Calculated properties

At the PET-OMAD-S (machine-learned potential) level, Mg2Cd3S3Te2 in R3m (remark: without LO-TO splitting) shows a highest phonon wavenumber at q = 0 (without LO–TO splitting) of 357 cm^-1.
According to PBEsol, rhombohedral Na4SnP2 in No. 166 has a formation enthalpy of -0.16 eV per atom.
According to HISS, trigonal FeMnCo2Pt8 in No. 162 (in the unit cell of FeMnCo2Ni8) has a theoretical band gap of 0.00 eV.
According to r2SCAN, Pb4Sn4SeTe7 in R3m (remark: doubtful) has a reciprocal of the direction-averaged inverse hole effective mass of 0.089 m_e.
According to GFN1-xTB (tight binding), rhombohedral Al2PAs in No. 160 has a ΔE vs. I-42d order of 5.068 meV/atom.
At the HISS level, tetragonal Pu2Pt2Sn in No. 127 shows a magnetic moment of 2.07 μ_B/atom.
According to PBEsol, tetragonal HfTa4MoSi4 in No. 83 has a formation enthalpy of -0.60 eV per atom.
According to mTASK, tetragonal Sc2NiPd in No. 123 has a density of states within about 0.4 eV of the Fermi energy of 0.568 states/eV per atom.
According to HSE06, Ga2Al3AsSb4 in Cm has a shortest center-to-vertex distance in the Sb coordination polyhedron of 2.644 Å and a maximum distance from Sb to its first-shell neighbors of 2.677 Å.
At the r2SCAN level, MoP2 in C2/m shows a cell length a of 8.478 Å, a lattice parameter b of 3.170 Å, a lattice parameter c of 7.491 Å, a crystallographic density Dx of 5.970 g/cc, a mean NN distance of 2.391 Å and a conventional unit-cell parameter β of 119.2 degrees. In experiments on it, c = 7.472 Å (X-ray diffraction, on the paper's own axes).
At the PET-OMat-S (machine-learned potential) level, SnTeSe in Pmn21 (remark: doubtful: it relaxed to a cell whose proportions differ from the given one's by over 8%) shows a formation enthalpy of -0.17 eV per atom.
At the PBEsol level, Sc2TeS in P4/mmm (on the lattice of Sc2TeSe) shows a bulk modulus K of 66 GPa.
At the r2SCAN level, rhombohedral LaTlS2 in No. 166 shows a cell length a of 4.279 Å, a lattice parameter c of 22.26 Å, a crystallographic density Dx of 5.749 g/cc and a mean NN distance of 3.003 Å.
According to PBEsol, tetragonal VAu5Ag2 in No. 139 has a density of states within about 0.2 eV of the Fermi energy of 0.697 states/eV per atom, a spin polarization near the Fermi level of 51.44 %, a highest spin moment of any atom of 2.146 μB, a local orbital moment on the most magnetic species of 0.077 μB, an isotropic shear modulus μ (Hill approximation) of 39.61 GPa and a Young's modulus (Voigt–Reuss–Hill average) of 109.5 GPa.
According to r²SCAN+rVV10, orthorhombic OsC4O4 in No. 72 has a mean atomic volume of 15.0 Å³/atom. When OsC4O4 (P21/c) is measured, the volume is 15.84 Å³/atom (diffraction).
At the PET-MAD-S 1.6 (machine-learned potential) level, tetragonal Hf5Zn2Al in No. 139 shows a formation enthalpy of -0.23 eV per atom.